Calculated properties

r2SCAN+rVV10 predicts that a (145̄0) slab of Au₄Ca₃ [R3̄] has a surface energy of 0.9 J/m2.
r2SCAN meta-GGA predicts that LaO₃V [Pnma] has a formation energy of -3.3 eV/atom.
r2SCAN meta-GGA predicts that AgDyTl₂ [I4/mmm] has a volume of 24 Å³/atom.
r2SCAN+rVV10 predicts that a (0001) slab of K₂O₈RbTbV₂ [P3̄m1] has a surface energy of 0.5 J/m2.
r2SCAN meta-GGA predicts that a (105) slab of Ag₃Zr₂ [P4/nmm] has a surface energy of 1.6 J/m2.
r2SCAN meta-GGA predicts that FPSrZn [P4/nmm] has a lattice thermal conductivity along a at 300 K by the Boltzmann equation in r2SCAN of 6.75 W/(m K), a lattice thermal conductivity along b at 300 K by the Boltzmann equation in r2SCAN of 6.75 W/(m K), a lattice thermal conductivity along c at 300 K by the Boltzmann equation in r2SCAN of 4.48 W/(m K), a free path beyond which half of the heat is carried at 300 K by the Boltzmann equation in r2SCAN of 31.8 nm, a mean lattice thermal conductivity with one isotope of each element at 300 K by the Boltzmann equation in r2SCAN of 6.07 W/(m K) and a share of the heat-carrying phonons' scattering that is by four-phonon collisions at 300 K by the Boltzmann equation in r2SCAN of 8.0 %.
r2SCAN meta-GGA gives FO₃TiY [C2/m] a shear modulus of 43 GPa and a Young's modulus of 111 GPa.
r2SCAN meta-GGA predicts that Cu2Ga2SeS3 [C2] has a lattice thermal conductivity in its best direction at 300 K by the Boltzmann equation in r2SCAN of 10.03 W/(m K).
r2SCAN+U gives CrTiO3(OH) [Pmc21] a formation energy of -2.5 eV/atom.
r2SCAN meta-GGA predicts that Ca₃O₁₄Ru₄Sr₃ [P1] has a shear modulus of 65 GPa and a Young's modulus of 173 GPa.
r2SCAN meta-GGA gives Al₂V [I4₁/amd] a computed band gap of 0.0 eV.
DD-r2SCANH with spin-orbit coupling gives Mg3Nb6O11 [P-3m1] a computed band gap of 1.4 eV.
In experiments on Cu2GeS4Zn (I-4), the band gap is 2.07 eV (300 K, optical transmission). HSE06+D3 gives kesterite Cu₂GeS₄Zn a computed band gap of 2.2 eV.
r2SCAN meta-GGA gives Mg₂NiSc [Cmcm] a resistivity at 300 K of 25 μΩ cm.
Boltzmann equation in PET-MAD, on a structure that the potential relaxed and DFT didn't gives AgHg₂InSe₄ [Cm] (temperature: 300) a mean width of the phonons, as a share of their frequency, at 300 K by the Boltzmann equation in a learned potential of 15.34 %.
r2SCAN+rVV10 gives HgZn2Se3 [Cc] a density of 6.44 g/cm³, an energy above competing phases of 15 meV/atom and a cohesive energy of 2.64 eV/atom.
r2SCAN's bands fitted to HSE06's (with spin-orbit coupling) gives Al₂Te₃ [Cc] a band gap of the bands used, in HSE06 with spin-orbit coupling of 2.01 eV.
r2SCAN meta-GGA gives NiZn₃ [I4/mmm] a phonon-limited resistivity at 300 K along the best direction in r2SCAN, with any correction for spin-orbit coupling of 7.72 μΩ cm.
G0W0 with spin-orbit coupling gives BaCN2 [R-3c] a computed band gap of 4.2 eV.
HSE06+D3 predicts that As₂OS₂ [P4/nmm] has a computed band gap of 0.0 eV.
r2SCAN meta-GGA gives murdochite-type MnNi₆O₈ (remark: the magnetic order is undecided) a magnetic moment of 0.2 μB/atom.
an optimally tuned hybrid (PBE-based, with a spin-orbit correction) predicts that MgP₂Zn₂ [P3̄m1] has a computed excess of the least direct gap over the band gap, by the optimally tuned hybrid of 0.90 eV.
r2SCAN meta-GGA gives NaSrCu [Cmcm] a share of the positive part of the expansion at 300 K that modes with a negative Grüneisen parameter cancel, by r2SCAN of 1 %, a mean linear thermal expansion at 300 K in the full quasi-harmonic approximation by r2SCAN of 37.0 10⁻⁶/K and a product of Young's modulus and the square of r2SCAN's mean linear expansion at 300 K of 19.7 J/(m³ K²).
r2SCAN meta-GGA gives the (210) surface of SrCu4Si3 [P4/mmm] a work function of 3.7 eV.
Experimentally, Bi4Pb7Se13 (C2/m) has a band gap of 0.29 eV (monoclinic). HSE06 hybrid DFT gives Bi₄Pb₇Se₁₃ [C2/m] a computed least direct gap of 0.95 eV.
r2SCAN meta-GGA predicts that a (112) slab of GeMgYb [Pnma] has a surface energy of 0.9 J/m2.
anisotropic Eliashberg theory in r2SCAN gives As₂Au [C2/c] a superconducting temperature by anisotropic Eliashberg theory in r2SCAN of 2.5 K.
an index that was given by hand predicts that Co₃InN [Pm3̄m] (gap: HSE06, wavelength: 365, period: 100, width: 30, height: 150) (remark: with an index that was given by hand) has a wire-grid extinction ratio at 365 nm of 22.3 dB, a wire-grid transmittance at 365 nm of 65 %, a film's refractive index n at 365 nm of 1.90 and a film's extinction coefficient k at 365 nm of 2.37.
DFT (PBEsol) predicts that Ni2GaS3 [Cc] has a volume of 17 Å³/atom.
r2SCAN+rVV10 gives GaLi₃Mg₄ [R3̄m] a density of 2.07 g/cm³, an energy above competing phases of 27 meV/atom, a cohesive energy of 2.01 eV/atom and a states at Fermi level of 0.27 per eV per atom.
r2SCAN meta-GGA gives the (101) surface of β1-NiZn [P4/mmm] (no spin) a surface energy of 1.7 J/m2.
r2SCAN meta-GGA gives a (001) slab of MgSnSr [Pnma] a surface energy of 0.7 J/m2.